Computed values

1. skutterudite CoP3: r2SCAN+rVV10 average volume per atom 14.1 Å^3/atom; vs measured: volume = 14.33 Å³/atom (diffraction)
2. tetragonal Mn2Sb (P4/nmm): r2SCAN meta-GGA cohesion energy 3.16 eV/atom
3. rock-salt PbSe (Fm-3m): r2SCAN+rVV10 orientation-averaged shear modulus G 30.5 GPa, tensile modulus (isotropic) 77.2 GPa, isotropic transverse contraction ratio 0.264, elastic modulus C11 138 GPa, elastic modulus C12 12.4 GPa, elastic modulus C13 12.4 GPa; vs measured: shear modulus = 26.2 GPa (isotropic average of measured elastic constants), Young's modulus = 66.9 GPa (clausthalite), Poisson's ratio = 0.29 (300 K, ultrasonic pulse-echo), C11 = 123.7 GPa (rock salt, 298 K), C12 = 19.3 GPa (300 K)
4. ErPt2 (No. 227): optB88-vdW length of lattice vector a 7.653 Å; vs measured: a = 7.575 Å (diffraction)
5. SmAlO3 (No. 62): HSEsol (remark: 4f levels left out) computed electronic band gap 6.26 eV
6. NaCrSi2O6 pyroxene: GGA-PBEsol elastic modulus C33 272 GPa, elastic modulus C44 64.9 GPa, elastic modulus C66 96.1 GPa
7. Tl2Hg3Se4 (No. 15): AM05 length of lattice vector a 12.210 Å, cell parameter along the b axis 6.905 Å, length of lattice vector c 13.604 Å, unit-cell angle β 115.40 °
8. Mn3Ta2O8 (I41/a): BEEF-vdW length of lattice vector a 11.464 Å, length of lattice vector c 9.881 Å; vs measured: a = 11.273 Å (tetragonal anion-deficient fluorite-related, 300 K, powder neutron diffraction)
9. chalcopyrite CdSnP2: GGA-PBEsol length of lattice vector a 5.884 Å, length of lattice vector c 11.563 Å; vs measured: a = 5.9 Å
10. NaTl-type LiAl: optB88-vdW formation energy from the elements -0.25 eV/atom; vs measured: formation enthalpy = -48.1 kJ/mol (298 K)
11. α-TiAu, based on the r2SCAN crystal structure: RPA cohesion energy 4.38 eV/atom
12. hexagonal CuSe: rVV10 average volume per atom 21.0 Å^3/atom; vs measured: volume = 19.31 Å³/atom (diffraction)
13. C15 LaRu2: RPBE La spin moment 0.00 Bohr magnetons, Ru spin moment 0.00 Bohr magnetons
14. cubic Rb2SnBr6: r2SCAN+D3 computed lowest direct bandgap 1.60 eV
15. defect chalcopyrite CdGa2S4 (No. 82), based on the r2SCAN crystal structure: HSE06 hybrid DFT computed electronic band gap 3.31 eV; vs measured: band gap = 3.58 eV (300 K)
16. Ba2GdInTe5 (Cmc21): r2SCAN+rVV10, corrected for spin-orbit coupling formation energy from the elements -1.56 eV/atom
17. LiH (No. 225): revPBE computed electronic band gap 3.15 eV
18. ScCo2 (No. 227): BLYP length of lattice vector a 6.968 Å; vs measured: a = 6.921 Å (C15 Cu2Mg type)
19. cotunnite (PbCl2) (Pnma): LAK formation energy from the elements -1.58 eV/atom; vs measured: formation enthalpy = -359 kJ/mol (standard enthalpy quoted from a thermochemical table)
20. Zr2InC MAX phase (P63/mmc): vdW-DF2 formation energy from the elements -0.60 eV/atom
21. zircon-type ErVO4: LAK (remark: 4f levels left out) computed electronic band gap 3.39 eV
22. CdI2-type CoBr2: PBE0 computed electronic band gap 4.34 eV; vs measured: CoBr2 (P-3m1): band gap = 3.0 eV (film, 1 layer, scanning tunnelling spectroscopy)
23. InNbO4 (No. 13): MS2 average volume per atom 12.1 Å^3/atom; vs measured: volume = 11.96 Å³/atom (diffraction)
24. B1 RbCl: vdW-DF3-opt2 average volume per atom 34.9 Å^3/atom; vs measured: volume = 35.60 Å³/atom (diffraction)